Computed values

Calculations on Au₂AlSn (P6̄m2, hexagonal) with revPBE yield a cell volume per atom of 22 Å³/atom.
With PBEsol, we obtain for Rb4NCl (C2/m) (-2.4% biaxial strain in the (001) plane) a cell volume per atom of 44 Å³/atom.
Calculations on SnSiO4 (P21/c) with PET-OMAD-S+D3(BJ) (machine-learned potential) yield a cell volume per atom of 10 Å³/atom.
Calculations on CrReS₆ (P4/m, tetragonal) with PBEsol yield a cell volume per atom of 19 Å³/atom.
Calculations on YLu₃Ni₄Sb₄ (P4̄3m, cubic) (under 12 GPa pressure) with r2SCAN yield a cell volume per atom of 19 Å³/atom.
With SevenNet-0 (machine-learned potential), we obtain for ZrHfSi₄ (C2/m, monoclinic) a cell volume per atom of 17 Å³/atom.
Calculations on In₂AsSb (P3m1, trigonal) with PET-MAD-S 1.6 (machine-learned potential) yield a cell volume per atom of 32 Å³/atom.
With LDA, we obtain for hcp Sn (P63/mmc) a cell volume per atom of 26 Å³/atom. In experiments on Sn (I41/amd), the volume is 27.06 Å³/atom (298 K, diffraction).
With MACE-MPA-0 (machine-learned potential), we obtain for rutile-type NiF₂ a cell volume per atom of 11 Å³/atom. In the lab, NiF2 (P42/mnm) shows a volume of 11.12 Å³/atom (diffraction).
Calculations on ZrNCl (R3̄m, rhombohedral) (under 4.5 GPa pressure) with vdW-DF-cx yield a cell volume per atom of 16 Å³/atom. Experiment gives ZrNCl (R-3m) at ambient pressure a volume of 17.29 Å³/atom (diffraction).
Calculations on LiNbO3-type MgSnO₃ with PBEsol yield a cell volume per atom of 11 Å³/atom.
Calculations on β′-TaRu with revTPSS yield a cell volume per atom of 16 Å³/atom. When it is measured, the volume is 15.79 Å³/atom (diffraction).
Calculations on ThPt₂Si₂ (I4/mmm, tetragonal) (ε_biax = -2.4% in the (100) plane) with PET-MAD-S 1.6 (machine-learned potential) yield a cell volume per atom of 17 Å³/atom.
With rev-vdW-DF2, we obtain for Cu₂AsCl (P4mm, tetragonal) a cell volume per atom of 19 Å³/atom.
Calculations on Cu₆Hg₃As₄S₁₂ (R3, rhombohedral) (+1.5% axial strain in the [0001] direction) with PBE yield a cell volume per atom of 21 Å³/atom. Experiment gives unstrained Cu6Hg3As4S12 (R3) a volume of 20.43 Å³/atom (diffraction).
Calculations on Co₂PdNi (R3̄m, rhombohedral) (ε_biax = -2% in the (0001) plane) with MACE-MPA-0 (machine-learned potential) yield a cell volume per atom of 12 Å³/atom.
With r2SCAN, we obtain for tetragonal BaTiO₃ (P4mm, tetragonal) a cell volume per atom of 13 Å³/atom. Experimentally, BaTiO3 (P4mm) has a volume of 12.85 Å³/atom (diffraction).
Calculations on Se (Pmma, orthorhombic) with LDA yield a cell volume per atom of 21 Å³/atom. Experiment gives Se (P21/c) a volume of 28.47 Å³/atom (173 K, diffraction).
With optB88-vdW, we obtain for TaSe₂ (P6₃/mmc, hexagonal) (under 2 GPa pressure) a cell volume per atom of 22 Å³/atom. Experimentally, TaSe2 (P63/mmc) at ambient pressure has a volume of 21.58 Å³/atom (diffraction).
Calculations on quartz-type GeO₂ (ε_biax = -0.75% in the (112̄0) plane) with PBE yield a cell volume per atom of 14 Å³/atom. In experiments on unstrained GeO2 (P3121), the volume is 13.54 Å³/atom (298 K, diffraction).
With PBEsol+D3, we obtain for LaLuO₃ (R3̄c, rhombohedral) (under 4 GPa pressure) a cell volume per atom of 14 Å³/atom.
Calculations on GaB₅N₆ (P6̄2m, hexagonal) with rev-vdW-DF2 yield a cell volume per atom of 10 Å³/atom.
With PBE+U, we obtain for FeCoSb2O8 (Imm2) a cell volume per atom of 11 Å³/atom.
With r2SCAN, we obtain for ZrTaWN₃ (P3m1, trigonal) a cell volume per atom of 11 Å³/atom.